formula  symmetry  case  method  remark  mean atomic volume [Å³ per atom]  measured
CoZn6MnN2  I4/mmm  -  PBEsol  doubtful  12.5  -
SnCaBa2Se2S2  P2/m  -  PET-MAD-S 1.6 (machine-learned potential)  -  29.9  -
purple plague (AuAl2)  Fm-3m  -  PBEsol  -  18.1  volume = 18.00 Å³/atom (diffraction)
ordered In0.4Ga0.6P0.4As0.6  Imm2  ε_biax = +2% in the (001) plane  PBEsol  -  24.1  -
Hf2PtSe3Te3  Cm  -1% uniaxial strain along [010]  rVV10  -  27.4  -
Li2Po  Fm-3m  -  PBEsol  -  24.4  -
AgAlSiSe4  I-4  -  HSE12  -  24.8  -
PbGa2Te4  C2/m  -  r²SCAN  -  35.0  -